Simulation summary

nitratine (NaNO3) in R-3c; HSE06@PBE; calculated widest gap near the Fermi level 5.196 eV; calculated gap between filled and empty levels 5.196 eV
LaRuSi in P4/nmm; PBEsol; density of states within about 0.4 eV of the Fermi level 0.671 states/eV per atom
Ga2NP in P3m1; PBE; density of states within about 0.4 eV of the Fermi level 0.075 states/eV per atom
disilver selenide in Cmcm, (010) facet, 15.5-Å-thick slab; GLLB-SC; calculated band gap 1.49 eV; vs expt.: bulk Ag2Se (P212121): band gap 0.07 eV (approximate)
Ti2NbCN2 in Immm, (001) facet, 4.6-Å-thick slab; PBEsol; density of states within about 0.2 eV of the Fermi level 0.439 states/eV per atom
ordered PtS0.5Te0.5 in P2_1/m, (010) facet, 7.5-Å-thick slab; PBEsol; density of states within about 0.2 eV of the Fermi level 0.432 states/eV per atom
zirconium chloride in P2/c; PBE+D3(BJ); density 2.808 g/cm³; mean distance to the nearest neighbour 2.395 Å; lattice constant a 6.323 Å; lattice constant b 7.408 Å; lattice constant c 6.208 Å; β of the conventional cell 108.6 °; vs expt.: density 2.803 g/cm³ (monoclinic, 288 K), a = 6.361, b = 7.407, c = 6.256 Å (X-ray diffraction, on the paper's own axes)
dilithium trisulfide in Cmc2_1; MACE-MPA-0 (machine-learned potential); bulk modulus 18 GPa
Ru2PtNi in C2/m, (010) facet, 4.0-Å-thick slab; SevenNet-l3i5 (machine-learned potential); surface energy 2.10 J/m2
LuSH in P4/nmm; r2SCAN; calculated widest gap near the Fermi level 0.708 eV; calculated gap between filled and empty levels 0.708 eV
CsTlClI in P4mm, (110) facet, 7.0-Å-thick slab; PET-MAD-S 1.6 (machine-learned potential); surface energy 0.09 J/m2
Hf3S2Se2Te2 in C2/m, isolated sheet, 1 layer thick; r2SCAN; work function 4.88 eV
Al4GeO8 in C2/m, (001) surface, 7.6 Å film; MACE-MPA-0 (machine-learned potential); surface energy 1.14 J/m2
Mn3Ge in P6_3/mmc, aluminum substitutional on germanium, site fraction 1/6; MACE-MPA-0 (machine-learned potential); substitution energy -0.04 eV
ordered Sn0.125Si0.875 in P-43m, neutral silicon on the tin site, 32-site supercell, μ_Si at the Si-rich limit; r2SCAN; formation energy 0.03 eV
SnSi2O6 in C2, neutral missing tin atom, 36-atom host supercell; PBEsol; mean outward shift of the defect site's first shell of neighbours 0.033 Å; largest shift of a host atom 0.262 Å